Calculated properties

Compound; Symmetry; System; Method; Remark; E_vac − E_CBM [eV]; experimental value
zirconium germanate; -; (001)-cut slab, ca. 10 Å thick, outermost oxygen exchanged for selenium; AM05; -; 4.42; -
InGaPSb; No. 160; (11-20) surface, 8.4 Å slab; PW91; -; 3.80; -
wurtzite magnesia; No. 186; (10-10) surface, 5.7 Å slab; DFT (LDA); -; 2.98; MgO (Fm-3m): electron affinity 1 eV
NaLiH4N2; No. 43; (010) surface, 6.3 Å slab; DFT-PBEsol; -; 1.63; -
Si3CGe2; P3m1; (11-20) surface, 3.6 Å film; DFT-PBEsol; -; 4.41; -
CdHgSSe; No. 160; (11-20) surface, 8.6 Å slab; PBE+D3; -; 4.60; -
lead(II) selenide; -; (001)-cut slab, ca. 9 Å thick, outermost lead exchanged for magnesium; MS2; -; 4.50; -
sodium hydrogen sulfide; No. 11; (001) surface, 11.6 Å slab; r2SCAN+D4; -; 1.50; -
lithium indium oxide; No. 141; (001) surface, 4.6 Å slab; HSE06@PBE; -; 4.35; -
rock-salt SrTe; Fm-3m; (001) surface, 13.4 Å film; SCAN; -; 2.46; SrTe (Fm-3m): electron affinity 2.4 eV (temperature dependence of conductivity and thermionic emission)
Mo2SeS3; No. 8; ultrathin sheet, 1 monolayer; PBE0@PBE; doubtful; 3.11; -
WMo2S3Se3; No. 8; ultrathin sheet, thickness of 2 layers; PBE+D3(BJ); doubtful; 3.74; -